Computed values

Within HISS, Br4 I2 K2 Te1 (No. 87) (remark: without LO-TO splitting) is found to have a highest Γ-point phonon frequency of 176 cm-1.
tetragonal scheelite bismuth orthovanadate (No. 88) (under biaxial strain of -1.5% in the (110) plane) was studied in DFT-r2SCAN (remark: without LO-TO splitting), where its highest Γ-point phonon frequency equals 831 cm-1. As measured, unstrained BiVO4 (C2/c) has a highest zone-centre phonon of 831 cm⁻¹ (295 K, Raman scattering).
Within DFT-HSE06, Hf4 Rh1 Zn1 (No. 123) (under biaxial strain of +1% in the (001) plane) (remark: without LO-TO splitting) is found to have a highest Γ-point phonon frequency of 175 cm-1.
As4 Si1 Sn1 Zn2 (No. 121) (under biaxial strain of +1.6% in the (001) plane) was studied in DFT-HSE06 (remark: without LO-TO splitting), where its highest Γ-point phonon frequency equals 404 cm-1.
Within MACE-MPA-0 (machine-learned potential), Au1 Ga1 Te2 (No. 122) (+2.4% strain applied along the [110] axis) (remark: without LO-TO splitting) is found to have a highest Γ-point phonon frequency of 178 cm-1.
cesium tetrabromopalladate (No. 139) (with the lattice vectors of Rb2PdBr4) was studied in DFT-PBEsol (remark: without LO-TO splitting), where its highest Γ-point phonon frequency equals 256 cm-1.
InAl3SbAs3 (P3m1) (+1.5% biaxial strain in the (10-10) plane) was studied in PET-OMat-S (machine-learned potential) (remark: without LO-TO splitting), where its highest Γ-point phonon frequency equals 344 cm-1.
HfTaIn4 (P4/mmm) (-2% biaxial strain in the (001) plane) was studied in MACE-MPA-0 (machine-learned potential) (remark: without LO-TO splitting), where its highest Γ-point phonon frequency equals 172 cm-1.